{"formula": "TlTaB2O6", "sg": "Pmn21", "xc": "DFT (r2SCAN)", "static relative permittivity": 17}
{"formula": "Ca₄Ga₃Si₅", "sg": "Pmm2", "xc": "DFT (r2SCAN)", "formation energy from the elements [eV per atom]": -0.5}
{"formula": "Na₂PtTe₂", "sg": "Cmc2₁", "case": "gap: own, wavelength: 2000, thickness: 500", "xc": "r2SCAN with independent particles and r2SCAN's gap", "IPA optical dielectric constant": 9.01}
{"formula": "LiRaF₃", "sg": "P6₃/mmc", "xc": "r2SCAN+rVV10", "total magnetic moment per atom [μB per atom]": 0.0}
{"formula": "CsLaTe₂", "sg": "R3̄m", "xc": "r2SCAN+rVV10", "pressure coefficient of the mean refractive index [10⁻³ per GPa]": 29.77, "stress-optical constant C_max [per TPa]": 19.7, "largest longitudinal-mode acousto-optic figure of merit [10⁻¹⁵ s³/kg]": 35.7, "maximum n⁷p²/(ρv) for Brillouin scattering [10⁻⁹ m² s/kg]": 746.6}
{"formula": "AcGaGeO₅", "sg": "Pbam", "xc": "DFT (r2SCAN)", "calculated bandgap [eV]": 3.2}
{"formula": "LaPdP", "sg": "P6₃/mmc", "xc": "DFT (r2SCAN)", "calculated bandgap [eV]": 0.0}
{"formula": "BeB₂C₂", "sg": "Pmmn", "xc": "DFT (r2SCAN)", "D_calc [g/cm^3]": 2.33, "cohesive energy per atom [eV per atom]": 6.43}
{"formula": "Li₃CrO₃F", "sg": "Pmmm", "xc": "r2SCAN+U", "D_calc [g/cm^3]": 3.62, "signed distance to the hull of all other phases (positive above) [meV per atom]": 53, "total density of states (TDOS) at EF [per eV per atom]": 0.22}
{"formula": "NaAl(PO₄)F", "sg": "C2/c", "xc": "DFT (r2SCAN)", "total magnetic moment per atom [μB per atom]": 0.0}
{"formula": "TiCuGa", "sg": "P6̄m2", "xc": "DFT (r2SCAN)", "formation energy from the elements [eV per atom]": -0.4}
{"formula": "CsCl-type MgRh", "measured": "volume = 14.88 Å³/atom (diffraction)", "xc": "DFT (r2SCAN)", "V/N [Å³/atom]": 15}
{"formula": "elpasolite Rb₂KGaF₆", "xc": "DFT (r2SCAN)", "formation energy from the elements [eV per atom]": -3.1}
{"formula": "YIO₄", "sg": "Pc", "xc": "hybrid DFT (HSE06)", "total magnetic moment per atom [μB per atom]": 0.0}
{"formula": "LuRhC₂", "sg": "Amm2", "xc": "DFT (r2SCAN)", "K0 [GPa]": 170}
{"formula": "TlAgTa₂O₆", "sg": "Imm2", "xc": "DFT (r2SCAN)", "total magnetic moment per atom [μB per atom]": 0.0}